Computed values

Q: What does HSE06@PBE give for In2TeSe (P3m1)?
A: The calculated E_gap is 0.72 eV.

Q: What does PBEsol give for Eu2Pt2Al5Ga (Amm2)?
A: The Al–neighbour distance averaged over the 4 closest atoms is 2.595 Å.

Task: estimate the PBEsol result for TiNiSi2 (Pmn2_1).
Answer: calculated E_gap 0.00 eV

Q: What does SevenNet-l3i5 (machine-learned potential) give for Si3C2Ge (I-4m2) (remark: doubtful: it relaxed to a cell whose proportions differ from the given one's by over 8%)?
A: The single-crystal elastic constant C44 is 45.65 GPa.

Q: What does HSE06 give for a sheet of Ge2SiH (with Cl for the outermost H)?
A: The EA is 4.80 eV.

Task: estimate the PBE result for the (110) face of InAl2N3 (Cmc2_1) (slab thickness = 4.9 Å).
Answer: surface energy γ 1.84 J/m2

Task: estimate the TPSS result for a neutral Al-on-La antisite defect in rhombohedral LaAlO3 (calculated in a cell of 40 atoms).
Answer: calculated largest gap near E_F 4.548 eV and calculated HOMO-LUMO energy gap ΔE_HL 4.548 eV
Experiment gives undoped LaAlO3 (perovskite, R-3c) a band gap of 5.6 eV.

Task: estimate the PBE0@PBE result for the (110) face of tetragonal AgGaS2 (slab thickness = 10.0 Å).
Answer: calculated E_gap 3.56 eV
In experiments on bulk AgGaS2 (chalcopyrite, I-42d), the band gap is 2.68 eV.

Task: estimate the HSE06@PBE result for HfO2 (P42/nmc).
Answer: calculated E_g (direct) 6.606 eV
As measured, HfO2 (monoclinic, P21/c) has a smallest direct gap of 5.61 eV (powder, 300 K, diffuse reflectance).

Q: What does r²SCAN+D3(BJ) give for the (11-20) face of wurtzite CdSe (P6_3mc) (slab thickness = 10.8 Å)?
A: The EA is 4.18 eV.
Experiment gives CdSe (hexagonal, P63mc) an electron affinity of 4.95 eV.

Task: estimate the PBE+D3(BJ) result for the (0001) face of rhombohedral In2O3 (slab thickness = 4.9 Å) (remark: doubtful: it includes the strain energy of another functional's geometry).
Answer: surface energy γ 1.39 J/m2

Task: estimate the PBEsol result for a 2D slab of Ga8SeS7 (remark: doubtful).
Answer: EA 3.78 eV

Q: What does PBEsol give for the (100) face of InGaN2 (Pmn2_1) (slab thickness = 8.5 Å)?
A: The calculated E_g (direct) is 0.724 eV.
Measurements on In0.5Ga0.5N (alloy, wurtzite, P63mc) find a band gap of 1.75 eV (film, 295 K, optical absorption).

Q: What does HSEsol give for a 2D slab of WMoSe4 (Pmma) (2-layer-thick film)?
A: The ionization potential is 5.48 eV.

Task: estimate the PBEsol result for ScAlN2 (Cm) (+1.5% biaxial epitaxial strain on (10-10), i.e. {211} referred to the cubic parent cell).
Answer: cell length a 5.564 Å, unit cell dimension b 3.298 Å and lattice constant c 5.750 Å

Task: estimate the PBEsol result for Li3Cl2I (I4/mmm).
Answer: calculated E_gap 4.46 eV

Task: estimate the PET-MAD-S 1.6 (machine-learned potential) result for Si2GeSn (R3m).
Answer: volume per atom 24.4 Å^3/atom

Q: What does MACE-MPA-0 (machine-learned potential) give for the (010) surface of YScInN3 (Imm2) (4.7 Å film)?
A: The surface energy γ is 0.91 J/m2.

Task: estimate the rev-vdW-DF2 result for the (001) face of scheelite LaNbO4 (slab thickness = 11.7 Å) (remark: doubtful: it includes the strain energy of another functional's geometry).
Answer: surface energy γ 0.90 J/m2

Q: What does PBE give for the (11-20) face of In2AlP2As (P3m1) (slab thickness = 4.2 Å)?
A: The EA is 3.61 eV.

Task: estimate the HSE06 result for a 2D slab of SnPt3S8 (P-3m1) (2-layer-thick film).
Answer: ionization potential 6.38 eV

Q: What does r²SCAN give for a sheet of 3R-MoS2 (R3m) (2 layers) (remark: doubtful)?
A: The EA is 4.35 eV.
In the lab, MoS2 (P63/mmc) shows an electron affinity of 4 eV.

Task: estimate the PBE result for SiTiN2 (R-3m).
Answer: N(E) within ~0.4 eV of E_F 0.210 states/eV per atom

Q: What does PBE give for a sheet of Mo3WP4Br4 (remark: doubtful)?
A: The ionization potential is 3.42 eV.